First-principles data

ordered AlP$_{0.4}$As$_{0.6}$ in I-4m2, no. 119 by DFT (PBEsol) → ε(0) 11
wolframite-type ScNbO4 in P2/c by DFT (PBE) → ε(0) 28
NaCl-type LiBr by DFT (PBEsol) → ε(0) 12; vs experiment: static permittivity 13.2 (single crystal, 293 K, at 1 kHz)
Hf3ZrO8 in I-42m by DFT (PBE) → ε(0) 149
ZnCdIn$_{4}$O$_{8}$ (zinc cadmium indium oxide) in F-43m, no. 216 by DFT (PBEsol) (remark: doubtful) → ε(0) 11
Na4SeSO8 in F222 by DFT (PBE) → ε(0) 7
YSc$_{2}$InN$_{4}$ (yttrium scandium indium nitride) in I-4m2, no. 119 by DFT (PBEsol) (remark: doubtful) → ε(0) 72
ordered BaTe$_{0.25}$Se$_{0.75}$ in Pm-3m, no. 221 by DFT (PBEsol) → ε(0) 15
CaMgRh4O8 in F-43m by DFT (PBE) (remark: doubtful) → ε(0) 11
ZnGeBr$_{6}$ in R3, no. 146 by PBE+D3(BJ) → ε(0) 10
GaScGeSiO$_{7}$ in P1, no. 1 by DFT (PBEsol) → ε(0) 11
Cd$_{3}$TeS$_{2}$ in Cmc2$_{1}$, no. 36 by DFT (PBEsol) (remark: doubtful) → ε(0) 11
Si3GeC4 in P-43m by DFT (PBEsol) → ε(0) 11
Sc$_{3}$In$_{2}$GaN$_{6}$ (scandium indium gallium nitride) in R3, no. 146 by DFT (PBE) → ε(0) 14
zinc-blende BeS in F-43m by DFT (PBE) → ε(0) 7
ordered MgI$_{1.75}$Br$_{0.25}$ in P3m1, no. 156 by PBE+D3(BJ) → ε(0) 7
Ga$_{2}$In$_{2}$P$_{3}$As in Pmm2, no. 25 by r2SCAN meta-GGA (remark: doubtful) → ε(0) 13
Sr$_{2}$ZnN$_{2}$ (strontium zinc nitride) in I4/mmm, no. 139 by DFT (PBEsol) (remark: doubtful) → ε(0) 17
Al2InGaO6 in R3 by DFT (PBEsol) → ε(0) 13
In$_{4}$ScAlN$_{6}$ (indium scandium aluminum nitride) in Cm, no. 8 by DFT (PBE) (remark: doubtful) → ε(0) 13
Al3InSb4 in P-43m by DFT (PBEsol) (remark: doubtful) → ε(0) 15
Sc$_{2}$Ti$_{2}$O$_{7}$ (scandium titanium oxide) in C2/m, no. 12 by DFT (PBEsol) → ε(0) 16
CaF$_{2}$ (calcium fluoride) in P4$_{2}$/mnm, no. 136 by DFT (PBE) → ε(0) 7; vs experiment: CaF2 (phase not stated): static permittivity 6.8 (single crystal, 303 K, as-cleaved, at 100 Hz and 1 MHz)
MgSnO$_{3}$ (magnesium tin oxide) in R32, no. 155 by DFT (PBE) → ε(0) 11; vs experiment: MgSnO3 (phase not stated): static permittivity 33 (ceramic, 293 K, at 1 MHz)
SnZn$_{2}$SiO$_{6}$ in R3, no. 146 by DFT (PBEsol) → ε(0) 17
rhombohedral GaLaO3 in R-3c by DFT (PBE) → ε(0) 43; vs experiment: GaLaO3 (Pnma): static permittivity 26 (low-frequency dielectric measurement)
BeTe in F-43m by DFT (PBEsol) → ε(0) 9
InGa3N4 in P-43m by DFT (PBEsol) (remark: doubtful) → ε(0) 12
Na4MoWO8 in F-43m by r2SCAN meta-GGA → ε(0) 6
Cu$_{4}$OSe in P-43m, no. 215 by DFT (PBEsol) (remark: doubtful) → ε(0) 9
ordered Sn$_{0.75}$Si$_{0.25}$C in P-43m, no. 215 by DFT (PBEsol) → ε(0) 13
SnZnCdGeO$_{6}$ in R3, no. 146 by DFT (PBE) → ε(0) 20